According to HSEsol, Ag2 C1 O3 [P2<sub>1</sub>/m] has a calculated band gap of 2.0 eV. As measured, it has an optical gap of 2.36 eV (from a Tauc plot for an indirect gap, at an unstated temperature, by diffuse reflectance, on a powder). At the HSE06 level, Co4 Ge1 Si3 V4 [P-43m] shows a density of 6.390 g/cm³, a mean distance to the nearest neighbour of 2.317 Å, a lattice constant a of 5.371 Å, a mean distance from Ge to its 4 nearest neighbours of 2.352 Å and a mean distance from Si to its 4 nearest neighbours of 2.317 Å. According to optB88-vdW, Al3 Co1 Pt2 Ti3 [P-62m] has a formation energy of -0.8 eV/atom. At the r2SCAN level, Ba2 Be1 N2 [I4/mmm] (uniaxial [100] strain of -0.75%) (remark: without LO-TO splitting) shows a highest zone-center phonon frequency of 1195 cm-1. At the HSE06 level, wurtzite BP (uniaxial [11-20] strain of -0.8%) shows a calculated smallest direct gap of 3.578 eV. Experiment gives BP (F-43m) a smallest direct gap of 4.25 eV (film, photo- and electroreflectance). According to PBEsol, Cs4TlF5 [I4] (remark: doubtful: two programs disagree under PBEsol) has a mean electron effective mass of 1.68 m_e. At the r2SCAN level, Bi2InTe3SeCl [Cm] shows a volume of 32 Å³/atom. According to r2SCANh, F14 Nb1 Sr2 Ta1 [Pm] (-1.5% equibiaxial strain in (001)) has a calculated smallest direct gap of 6.565 eV. According to PBEsol, S3 Se1 Te1 Zn5 [R3m] (-1.5% equibiaxial strain in (10-10)) (remark: without LO-TO splitting) has a highest zone-center phonon frequency of 341 cm-1. According to HSE06, Au1 Mg1 Se4 Zn2 [I-42m] (-1.2% equibiaxial strain in (001)) has a density of states within about 0.2 eV of the Fermi level of 0.472 states/eV per atom, an energy relative to the unstrained cell of 1.038 meV/atom and a mean in-plane stress, positive in tension of -0.653 GPa. At the r2SCAN+D3(BJ) level, Ga1 In3 S1 Se3 [Cm] (uniaxial [001] strain of +0.5%) shows a volume of 28 Å³/atom. At the SevenNet-l3i5 (machine-learned potential) level, Co1 Li3 O4 [Cmmm] (remark: not the ground state; without LO-TO splitting) shows a highest zone-center phonon frequency of 629 cm-1.